DFT results

* α-trisilicon tetranitride (space group P31c), +1% biaxial strain in the (0001) plane: PET-OMat-S (machine-learned potential) volume 10.8 Å3/atom; vs measured: unstrained Si3N4 (P31c): volume 10.49 Å³/atom (diffraction)
* VNiSn (space group Cmcm): PBE volume 15.3 Å3/atom
* zinc-blende indium monophosphide (space group F-43m), +1% biaxial strain in the (001) plane: rev-vdW-DF2 volume 26.3 Å3/atom; vs measured: unstrained InP (F-43m): volume 25.41 Å³/atom (diffraction)
* GaAlNAs (space group P3m1): PBEsol volume 16.1 Å3/atom
* SiSn (space group Pmma), +0.75% biaxial strain in the (001) plane: GFN1-xTB (tight binding) volume 27.0 Å3/atom
* monoclinic tetrachlorotitanium (space group P2/c): PET-OMat-S+D3(BJ) (machine-learned potential) volume 24.9 Å3/atom; vs measured: TiCl4 (P21/c): volume 29.62 Å³/atom (150 K, diffraction)
* monoclinic CGeSi$_2$ (space group Cm), +2% biaxial strain in the (001) plane: CHGNet 0.3.0 (machine-learned potential) volume 15.1 Å3/atom
* hexagonal AgPd (space group P-6m2): LDA volume 15.0 Å3/atom
* orthorhombic CoNi$_3$Si$_8$ (space group Pmmm), -1.5% biaxial strain in the (001) plane: GFN1-xTB (tight binding) volume 14.4 Å3/atom
* trigonal ordered ZnS$_{0.5}$Se$_{0.5}$ (space group P3m1), +0.5% biaxial strain in the (0001) plane: PBE+D3(BJ) volume 21.7 Å3/atom
* tetragonal Fe$_2$Si$_3$ (space group P-4c2): PBEsol volume 11.7 Å3/atom
* caesium silver antimony bromide double perovskite (space group Fm-3m): PBEsol volume 34.0 Å3/atom
* monoclinic NbO$_6$RuSr$_2$ (space group C2/m), -1% uniaxial strain along [010]: PBEsol volume 12.3 Å3/atom
* Au2In (space group P63/mmc), at 10 GPa: r2SCAN volume 17.8 Å3/atom
* trigonal S$_2$TeZn$_3$ (space group P3m1), +1% biaxial strain in the (0001) plane: PET-OMAD-S (machine-learned potential) volume 22.3 Å3/atom
* B2 CoHf (space group Pm-3m): PBEsol volume 15.2 Å3/atom; vs measured: volume 15.84 Å³/atom (diffraction)
* ZrSi3O8 (space group C2/m): SevenNet-l3i5+D3(BJ) (machine-learned potential) volume 9.0 Å3/atom
* orthorhombic Co$_2$PdPt (space group Pmmm): EAM (force field) volume 13.0 Å3/atom
* orthorhombic barium dihydride, +2.4% uniaxial strain along [100]: PBEsol volume 17.7 Å3/atom; vs measured: unstrained BaH2 (Pnma): volume 18.54 Å³/atom (diffraction)
* LaCoO3 (space group Imma), spins ferromagnetic: PBE volume 11.5 Å3/atom; vs measured: LaCoO3 (Pm-3m): volume 11.15 Å³/atom (diffraction)
* monoclinic As$_2$STe$_2$ (space group C2/m), +2.4% biaxial strain in the (100) plane: LDA volume 25.3 Å3/atom
* cubic AsCl$_6$CuK$_2$ (space group Fm-3m): rev-vdW-DF2 volume 24.8 Å3/atom
* hexagonal Ir$_6$MoNb (space group P-6m2), at 2.5 GPa: MACE-MPA-0 (machine-learned potential) volume 14.7 Å3/atom
* InGa2AlSb4 (space group Pmm2): r2SCAN volume 30.5 Å3/atom